{"compound": "TiSn2Se6", "space_group": "C2/m, No. 12", "method": "LDA", "lowest optical phonon at the zone centre (negative if imaginary) [cm⁻¹]": -61.72}
{"compound": "BeZn3S3Te", "space_group": "P3m1, No. 156", "method": "QSGW", "calculated smallest direct gap [eV]": 2.082}
{"compound": "Re3Si4", "space_group": "I4/mmm", "method": "GGA-PBEsol", "lowest optical phonon at the zone centre (negative if imaginary) [cm⁻¹]": 70.10}
{"compound": "aluminum nitride (AlN)", "space_group": "R3m, No. 160", "system": "ε_[0001] = -1.6%, uniaxial", "method": "MEAM (force field)", "energy relative to the unstrained cell [meV/atom]": 2.068, "uniaxial stress, positive in tension [GPa]": -3.915}
{"compound": "Fe5SiAs", "space_group": "P4/mmm, No. 123", "system": "-3% biaxial strain in (001), no Poisson relaxation", "method": "PBEsol+DMFT", "largest lasting moment of a d shell in the paramagnet [μB]": 1.657, "largest instantaneous moment of a d shell [μB]": 2.197}
{"compound": "CrRh4", "space_group": "I4/m, No. 87", "system": "ε_[100] = +1%, uniaxial", "method": "SevenNet-0 (machine-learned potential)", "lowest optical phonon at the zone centre (negative if imaginary) [cm⁻¹]": 106.2}
{"compound": "cubic magnesium silicide", "system": "+2% strain along [111], no Poisson relaxation", "method": "r2SCAN0", "calculated band gap [eV]": 1.3, "experimental value": "unstrained Mg2Si (Fm-3m): band gap 0.77 eV (extrapolated to 0 K)"}
{"compound": "SnCl3Br", "space_group": "Pmn2_1, No. 31", "method": "revM11", "calculated band gap [eV]": 9.6}
{"compound": "Zr3IrRh2Zn3", "space_group": "P-62m", "method": "MACE-MPA-0 (machine-learned potential)", "shear modulus (Hill average) [GPa]": 28.37, "Young's modulus (Hill average) [GPa]": 79.25, "elastic constant C11 [GPa]": 174.1, "elastic constant C12 [GPa]": 109.3, "elastic constant C13 [GPa]": 122.3, "elastic constant C33 [GPa]": 125.0}
{"compound": "Zr4NiRu", "space_group": "I422", "method": "r2SCAN+rVV10", "density of states within about 0.2 eV of the Fermi level [states/eV per atom]": 1.204}
{"compound": "Ga4AlBN6", "space_group": "R3", "method": "GGA-PBEsol", "formation energy [eV/atom]": -0.7}
{"compound": "CaCd5P4", "space_group": "P-3m1, No. 164", "system": "in the CaMg5P4 lattice", "method": "r²SCAN", "mean distance to the nearest neighbour [Å]": 2.640, "mean distance from the Cd site to its first shell of neighbours [Å]": 2.682}
{"compound": "SrMg6Al2", "space_group": "P4/mmm", "method": "HSE", "volume [Å³/atom]": 24}
{"compound": "Ni2In3", "space_group": "P-3m1, No. 164", "system": "-1% biaxial strain parallel to (11-20)", "method": "GGA-PBEsol", "volume [Å³/atom]": 17, "experimental value": "unstrained Ni2In3 (P-3m1): volume 17.65 Å³/atom (diffraction)"}
{"compound": "ordered CaS0.5Te0.5", "space_group": "P4/mmm, No. 123", "method": "r²SCAN", "lowest optical phonon at the zone centre (negative if imaginary) [cm⁻¹]": 68.76}
{"compound": "LiAuH2", "space_group": "R-3m, No. 166", "method": "PBEsol+D3", "shear modulus (Hill average) [GPa]": 27.22, "Young's modulus (Hill average) [GPa]": 69.74, "elastic constant C11 [GPa]": 82.57, "elastic constant C12 [GPa]": 40.03, "elastic constant C13 [GPa]": 27.32, "elastic constant C33 [GPa]": 126.5}